First-principles data

At the DFT (PBE) level, HfSi2N4 (Cc, No. 9) shows a calculated band gap of 1.9 eV.

According to DFT (PBE), ordered CdS0.25Se0.5Te0.25 (Pm, No. 6) has a minimum optical phonon frequency ω_min at the Γ point (imaginary modes negative) of 27.09 1/cm.

According to GFN1-xTB (tight binding), MoSSe (P-3m1, No. 164) (remark: doubtful: it relaxed to a cell whose proportions differ from the given one's by over 8%) has a calculated band gap of 1.0 eV. In experiments on MoSSe (P3m1), the optical gap is 1.68 eV (film, 1 layer, photoluminescence).

At the PET-OMat-S (machine-learned potential) level, Sn3CGe2 (P3m1) shows a polycrystalline shear modulus in the Voigt-Reuss-Hill approximation of 28.16 GPa, a Hill Young's modulus E_H of 71.77 GPa, an elastic modulus C11 of 88.25 GPa, an elastic modulus C12 of 35.37 GPa, an elastic modulus C13 of 29.17 GPa and an elastic modulus C33 of 115.3 GPa.

At the DFT (LDA) level, a 2D sheet of zirconium disulfide shows a minimum optical phonon frequency ω_min at the Γ point (imaginary modes negative) of 159.4 1/cm.

According to PET-OMat-S+D3(BJ) (machine-learned potential), BaTiO3 (Amm2) (+0.75% uniaxial strain along [001]) has a ΔE vs. the undeformed cell of 0.336 meV/atom and a uniaxial stress (tension positive) of 1.075 GPa.

At the DFT (PBEsol) level, indium (Pm-3m, No. 221) (at 1 gigapascals) shows a density of electronic states g(E) within roughly 0.2 eV on either side of the Fermi level of 0.554 states/eV per atom and a Fermi-surface average of v_F of 13.22 10⁵ m/s.

At the DFT (PBEsol) level, the strontium niobium titanium oxide Sr2NbTiO6 (P4/mmm, No. 123) ((001) plane strained biaxially by -1%) shows a density of electronic states g(E) within roughly 0.2 eV on either side of the Fermi level of 0.203 states/eV per atom, a ΔE vs. the undeformed cell of 3.275 meV/atom and a mean in-plane stress (negative in compression) of -4.296 GPa.